DFT results

With GGA-PBEsol, we obtain for K<sub>2</sub>O (space group P4<sub>2</sub>/mnm, #136) a mean atomic volume of 25.0 Å³ per atom. When K2O (Fm-3m) is measured, the volume is 22.22 Å³/atom (diffraction).

Calculations on Sn substituting for Cr in AlB2-type CrB2 (space group P6/mmm) (1 in 8) with HSE yield an average DOS within approximately ±0.4 eV of the Fermi level of 0.193 states/eV per atom, a spin polarization near the Fermi level of 31.14 %, a total spin magnetic moment of the cell of 16.8 μ_B and a maximum local spin moment of 2.652 μ_B.

With PET-OMat-S (machine-learned potential), we obtain for a ZrNiGe(001) slab (space group P4/nmm, #129) (12.8 Å thick layer) a surface energy γ of 1.23 J/m2.

Calculations on neutral In<sub>i</sub> in InGa<sub>2</sub>P<sub>3</sub> (space group C2, #5) (36-atom cell, μ<sub>i</sub> = μ<sub>i</sub>(pure element)) with HSE (remark: doubtful: it includes the strain energy of another functional's geometry) yield a formation energy of 4.59 eV.

With HSE, we obtain for ScHf<sub>5</sub>N<sub>6</sub> (space group C2/m, #12) an average DOS within approximately ±0.4 eV of the Fermi level of 0.256 states/eV per atom.

With HSE, we obtain for Al<sub>W</sub> in hexagonal WN (space group P-6m2, #187) (1/18 substitution) (remark: doubtful: it includes the strain energy of another functional's geometry) a ΔE<sub>sub</sub> of -2.28 eV.

Calculations on a (100) film of LaAuGaAl2 (about 9 Å thick ({100} on the underlying tetragonal axes), with Sn for the outermost Al) with GGA-PBEsol yield an E<sub>vac</sub> − E<sub>F</sub> of 4.11 eV.

With r2SCAN-L, we obtain for NbV<sub>3</sub>Mo<sub>2</sub>Si<sub>4</sub> (space group Amm2, #38) an average DOS within approximately ±0.4 eV of the Fermi level of 0.763 states/eV per atom.

Calculations on CrFe<sub>4</sub>Rh (space group F-43m, #216) with GGA-PBEsol (remark: doubtful) yield an average DOS within approximately ±0.4 eV of the Fermi level of 0.968 states/eV per atom, a spin polarization near the Fermi level of 10.69 % and a maximum local spin moment of 2.176 μ_B.

Calculations on the (10-10) surface of MgYAl (space group P63/mmc) (8.7 Å film) with GGA-PBEsol yield a surface energy γ of 1.52 J/m2.

Calculations on a (110) thin film of HfFeRhAl (ca. 9 Å thick, outermost aluminum exchanged for indium) with HSE yield a magnetic moment per atom of 0.26 Bohr magnetons per atom.

With HISS, we obtain for RbLi2YCl6 (space group R-3) a calculated energy gap of 7.49 eV.

With r²SCAN, we obtain for neutral V<sub>Ba</sub> in Ba<sub>2</sub>MgAu<sub>4</sub>Zn<sub>3</sub> (space group P-4m2, #115) (30 atoms per supercell) an average outward breathing displacement of the defect's nearest neighbours of -0.057 Å and a greatest distance moved by any host atom of 0.255 Å.

Calculations on ScHfAu4 (space group C2/m) with GGA-PBEsol yield a minimum optical phonon frequency ω<sub>min</sub> at the Γ point (imaginary modes negative) of 74.62 1/cm.

Calculations on Sr<sub>2</sub>ScCuO<sub>6</sub> (space group Fm-3m, #225) with r²SCAN yield a lattice constant a of 7.845 Å, a calculated density of 5.225 g/cc, a mean NN distance of 2.071 Å and a mean Sr–neighbor distance (12 nearest neighbors) of 2.775 Å.

Calculations on Se<sub>P</sub> in Sc<sub>2</sub>PAs (space group R-3m, #166) (1/13 substitution) with PET-MAD-S 1.6 (machine-learned potential) yield a ΔE<sub>sub</sub> of -0.77 eV.